At the DFT-PBEsol level, Ga2NP (Pmn21) shows a lattice constant a of 3.482 Å, a lattice constant b of 6.156 Å, a lattice constant c of 5.698 Å, a density of 5.014 g/cm³, a mean distance to the nearest neighbour of 2.055 Å and a shortest distance between two atoms of 1.961 Å. According to r2SCAN+rVV10, a (001) surface slab of BaLa2HfO6 (barium lanthanum hafnium oxide) (about 9 Å thick, orientation given in the ordered crystal's axes, with scandium in place of the outermost lanthanum) has an electron affinity of 2.0 eV. According to DFT-PBE, a neutral Ge antisite on the Si site in GeSiN2O (Cm) (supercell of 30 atoms) has a computed widest gap near the Fermi level of 3.658 eV and a computed gap between filled and empty levels of 3.658 eV. According to DFT-r2SCAN, Na4BrF3 (Pm-3m) (remark: doubtful: the cell and its end members may not have kept one structure) has an energy of mixing from NaF and NaBr in the Fm-3m structure of 226.0 meV/atom. According to WC, Ti2ZrSnO8 (titanium zirconium tin oxide) (I-4) (remark: doubtful: the cell and its end members may not have kept one structure) has an energy of mixing from TiZrO4 and TiSnO4 in the I41/a structure of 1.394 meV/atom. At the DFT-PBE level, Ti4N4SO (Cm) (remark: doubtful) shows a hole mass (harmonic mean over directions) of 3.451 m_e. At the DFT-r2SCAN level, a (110) slab of B2 AlCo (thickness t = 8.0 Å) (remark: doubtful: it includes the strain energy of another functional's geometry) shows a surface energy of 2.5 J/m2. According to DFT-PBE, the neutral Al self-interstitial in Al (supercell of 27 atoms) has a largest shift of a host atom of 1.127 Å. According to DFT-PBE, HgTeWO6 (P-421m) has a formation energy of -1.3 eV/atom. According to DFT-r2SCAN, a (100) slab of Ga5P2As3 (Imm2) (thickness t = 5.9 Å) has a computed band gap of 0.6 eV. In the lab, bulk GaAs0.6P0.4 (alloy, F-43m) shows a band gap of 1.91 eV (300 K). At the DFT-PBE level, a sheet of SbP (under +4.5% of biaxial strain in its plane) (remark: doubtful) shows an ionization energy of 4.5 eV. According to DFT (LDA), Zn substituting for In in InGa3Se4 (P3m1) (1 in 4) (remark: doubtful: it includes the strain energy of another functional's geometry) has a substitution energy of 0.5 eV. At the r2SCAN+rVV10 level, the (11-20) surface of NaCrSe2 (R-3m) (7.4 Å film) (remark: doubtful: it includes the strain energy of another functional's geometry) shows a surface energy of 0.9 J/m2. At the DFT-r2SCAN level, a (100) slab of GaIn3Te2Se2 (C2) (thickness t = 4.1 Å) shows an ionization energy of 5.5 eV. At the DFT-PBE level, a (110) surface slab of LaC2 (lanthanum carbide) (thickness of about 14 Å, with substitution of the outermost La by Sr) shows a work function of 2.5 eV. According to DFT-PBEsol, a neutral vacancy on the Al sublattice (site 2 of 2) in intermetallic TaTiAl6 (P-6m2) (supercell of 24 atoms) has a mean outward shift of the defect site's first shell of neighbours of -0.024 Å and a largest shift of a host atom of 0.080 Å.